With DFT (LDA), we obtain for MgScB4 in Pmma ((2,2) superlattice) a volume of 9.4 Å³/atom.

With WC, we obtain for FePt2Ni in P4/mmm a volume of 13.3 Å³/atom.

Calculations on In3Ga3S3Te2Se in P31m with r2SCAN+D3(BJ) yield a lowest optical phonon at the zone centre (negative if imaginary) of 48.55 cm⁻¹.

With revTPSS, we obtain for BaNi2Ga2 in I4/mmm (remark: doubtful: it includes the strain energy of another functional's geometry) a formation energy of -0.21 eV/atom.

With DFT-r2SCAN, we obtain for copper gallium sulfide (CuGaS2) in R-3m a computed band gap of 0.82 eV. Measurements on CuGaS2 (chalcopyrite, I-42d) find a band gap of 2.4 eV.

Calculations on La2Au2SbP in P3m1 with DFT-PBEsol yield a density of states within about 0.2 eV of the Fermi level of 0.463 states/eV per atom, a shear modulus (Hill average) of 39.82 GPa, a Young's modulus (Hill average) of 103.8 GPa, an elastic constant C11 of 162.1 GPa, an elastic constant C12 of 74.52 GPa and an elastic constant C13 of 61.91 GPa.

With rMS-RPBEl, we obtain for KSr2AsO in P4/mmm a hole mass (harmonic mean over directions) of 0.357 m_e.

With rev-vdW-DF2, we obtain for InGa5BAs7 in R3m (remark: doubtful: it includes the strain energy of another functional's geometry) a formation energy of -0.13 eV/atom.

With DFT-PBEsol, we obtain for YNbO4 in P2/c (-1.2% uniaxial strain along [100]) a volume of 12.0 Å³/atom. Experiment gives unstrained YNbO4 (C2/c) a volume of 12.36 Å³/atom (diffraction).

With DFT-PBEsol, we obtain for ZnLa3O in Pm-3m (remark: without LO-TO splitting) a highest zone-center phonon frequency of 388 cm-1.

Calculations on In2WO6 in P-31m with DFT-PBEsol (remark: doubtful: two programs disagree under PBEsol) yield a static dielectric constant of 31.5.

Calculations on Al2Si in P-3m1 with DFT (LDA) yield a lowest optical phonon at the zone centre (negative if imaginary) of 205.2 cm⁻¹.

Calculations on Al2SiSe in I-42d with DFT-PBEsol yield a bulk modulus of 63 GPa.

Calculations on WFeCoSi in F-43m with BEEF-vdW yield a density of states within about 0.2 eV of the Fermi level of 0.843 states/eV per atom, a mean Fermi velocity of 2.669 10⁵ m/s, a spin polarisation near the Fermi level of 5.74 %, a shear modulus (Hill average) of 76.56 GPa, a Young's modulus (Hill average) of 207.9 GPa and an elastic constant C11 of 302.3 GPa.

Calculations on LiBaOH in P4/nmm with MACE-MPA-0 (machine-learned potential) yield a bulk modulus of 52 GPa.

Calculations on BaPbCu4O6 in C2/m with DFT-r2SCAN yield a formation energy of -1.12 eV/atom.

With optB88-vdW, we obtain for Sr2Ir3Ge in R-3m a volume of 19.6 Å³/atom.

Calculations on Fr4ZnAs2 in R-3m (constrained to the Fr4ZnP2 lattice) with DFT-PBEsol yield a lowest optical phonon at the zone centre (negative if imaginary) of 22.64 cm⁻¹.

With DFT-r2SCAN, we obtain for Nb2As in I4/mmm a density of 8.373 g/cm³, a mean distance to the nearest neighbour of 2.652 Å, a lattice constant a of 3.849 Å, a lattice constant c of 13.96 Å and a mean distance from the Nb site to its first shell of neighbours of 2.734 Å.

With mBEEF, we obtain for RhCuAl3 in I4mm a volume of 13.7 Å³/atom.

Calculations on 15R-silicon carbide (-1.6% uniaxial strain parallel to [11-20]) with DFT-HSE06 yield a volume of 10.2 Å³/atom. Experiment gives unstrained SiC (P3m1) a volume of 10.34 Å³/atom (diffraction).

Calculations on Ir3Sn2Pb in R32 with DFT-r2SCAN yield a lowest optical phonon at the zone centre (negative if imaginary) of 55.76 cm⁻¹.

With DFT-PBEsol, we obtain for CsAgPo in P4/nmm (+2% isotropic strain within the (001) plane) an energy relative to the unstrained cell of 2.630 meV/atom and a mean in-plane stress, positive in tension of 0.594 GPa.

Calculations on Cs2MgH4 in I4/mmm (+1.6% uniaxial strain parallel to [100]) with SevenNet-l3i5+D3(BJ) (machine-learned potential) (remark: without LO-TO splitting) yield a highest zone-center phonon frequency of 1038 cm-1.